Formula & Symmetry & experiment & Functional & Result \\
\hline
LaScAg & P4/nmm & - & r2SCAN & colour CIELAB (L*) 82; colour CIELAB (a*) -3; colour CIELAB (b*) 10; colour CIELAB (C*) 10 \\
VRuRh$_6$ & No. 123 & - & r2SCAN & states at the Fermi level per eV per atom of its element (V 3d) 1.04; states at the Fermi level per eV per atom of its element (Ru 4d) 1.30; states at the Fermi level per eV per atom of its element (Rh 4d) 0.74 \\
diantimony trisulfide & No. 166 & Sb2S3 (Pnma): volume = 24.38 Å³/atom (293 K, diffraction) & r2SCAN+rVV10 & volume 24.4 Å³/atom \\
C$_{13}$H$_{13}$Cl$_2$CuN$_3$OS & No. 2 & - & r2SCAN+rVV10 & mean Bader charge (Cl) -0.64 e \\